Computed values

GGA-PBE run on AgBaPd (#198) finished: volume = 30 Å³ per atom
r2SCAN+rVV10 run on NbICl4 (I4) finished: volume = 32 Å³ per atom
r²SCAN run on BeSb2Si (#115) finished: volume = 25 Å³ per atom
r2SCAN+rVV10 run on LuMgRh2 (#225) finished: volume = 16 Å³ per atom
r²SCAN run on N2SiSr (#14) finished: volume = 14 Å³ per atom; vs lab value: volume = 13.71 Å³/atom (150 K, diffraction)
vdW-DF3-opt2 run on Hf2Se2Ta3 (#139) finished: volume = 19 Å³ per atom
GGA-PBEsol run on BiTh (#221) finished: volume = 29 Å³ per atom
r²SCAN run on johachidolite AlB3CaO7 finished: volume = 8 Å³ per atom; vs lab value: volume = 8.51 Å³/atom (diffraction)